Simulation summary

[r²SCAN] Lu2MnCo2 in Immm (remark: doubtful): mean atomic volume = 17.4 Å^3/atom
[DFT-LDA] Ba2LaSbO6 in R-3: mean atomic volume = 15.5 Å^3/atom
[r2SCAN+rVV10+SOC] BaSi6N8O in Imm2, (001) plane strained biaxially by -1.2%: mean atomic volume = 11.6 Å^3/atom
[HSE03] Zr2Sb in I4/mmm: mean atomic volume = 22.4 Å^3/atom
[DFT-LDA] Bi3Sb2Se in P-3m1: mean atomic volume = 29.6 Å^3/atom
[mBEEF] SiO2 in Cc: mean atomic volume = 15.2 Å^3/atom [measured: volume 14.74 Å³/atom (diffraction)]
[SCAN+rVV10] ZrTi2Pt3Si3 in P3m1, (0001) plane strained biaxially by -1%: mean atomic volume = 17.0 Å^3/atom
[r2SCAN+D3(BJ)] GaAl3PAs3 in Cm: mean atomic volume = 21.9 Å^3/atom